DFT results

Within PET-MAD-S 1.6 (machine-learned potential), TaPt₅ (space group Cmmm, no. 65) (2 GPa) is found to have a lowest optical phonon at the zone centre (negative if imaginary) of 89.02 cm⁻¹.

MgLaScCd (space group F4̄3m, no. 216) was studied in HSE03 (remark: without LO-TO splitting), where its highest zone-center phonon equals 210 cm-1.

Within r2SCAN, Ca₃SSe₂ (space group P3̄m1, no. 164) is found to have a calculated band gap of 2.53 eV.

Cs2ZrCl6 (space group P-3m1) (+1.5% uniaxial strain along [1-100], other dimensions held) was studied in PET-OMAD-S (machine-learned potential), where its energy relative to the unstrained cell equals 0.574 meV/atom and its uniaxial stress, positive in tension equals 0.399 GPa.

IST (space group Immm, no. 71) (2 GPa) was studied in optB88-vdW, where its volume equals 29.1 Å³/atom.

As measured, InSb (F-43m) has a shear modulus of 22.1 GPa (isotropic average of measured elastic constants), a Young's modulus of 61.9 GPa (zincblende, isotropic polycrystal average), a C11 of 66.9 GPa (sphalerite, single crystal, 300 K), a C12 of 36.7 GPa (zincblende, 298 K), a C44 of 30.2 GPa (ZnS type, single crystal, adiabatic) and a Poisson's ratio of 0.27 (sphalerite). Within PBEsol, indium antimonide is found to have a shear modulus (Hill average) of 20.46 GPa, a Young's modulus (Hill average) of 52.90 GPa, an elastic constant C11 of 60.67 GPa, an elastic constant C12 of 33.53 GPa, an elastic constant C44 of 26.93 GPa and a Poisson's ratio (Hill average) of 0.293.

BaMgPt2Si (space group I-4m2) was studied in TM, where its volume equals 20.6 Å³/atom.

Within HISS, MgYPdSi₂ (space group F222, no. 22) is found to have a calculated band gap of 0.00 eV.